[BLYP] tetragonal LaNi₂B₂C (space group I4/mmm, #139): volume = 12.3 Å³/atom
[GFN1-xTB (tight binding)] tetragonal ordered Sn₀.₅Ge₀.₂₅Si₀.₂₅ (space group P4̄m2, #115), +2% uniaxial deformation along [001]: volume = 28.1 Å³/atom
[DFT (LDA)] NaCl-type NaBr, 1 GPa: volume = 23.6 Å³/atom; vs experiment: NaBr (Fm-3m) at ambient pressure: volume = 26.65 Å³/atom (305 K, diffraction)
[DFT-PBEsol] trigonal ordered Ge₀.₇₅Si₀.₂₅ (space group P3m1, #156): volume = 22.0 Å³/atom
[PET-OMAD-S (machine-learned potential)] rutile SnO₂ (space group P4₂/mnm, #136), 3 GPa: volume = 12.0 Å³/atom; vs experiment: SnO2 (P42/mnm) at ambient pressure: volume = 11.97 Å³/atom (diffraction)
[PW91] LiBO2 (space group I-42d): volume = 7.3 Å³/atom; vs experiment: LiBO2 (P21/c): volume = 9.26 Å³/atom (diffraction)
[Stillinger-Weber (force field)] zinc-blende ZnS, +1% isotropic strain within the (001) plane: volume = 19.9 Å³/atom; vs experiment: unstrained ZnS (F-43m): volume = 19.78 Å³/atom (diffraction)
[PET-OMAD-S (machine-learned potential)] Sc2Ge (space group P63/mmc): volume = 18.8 Å³/atom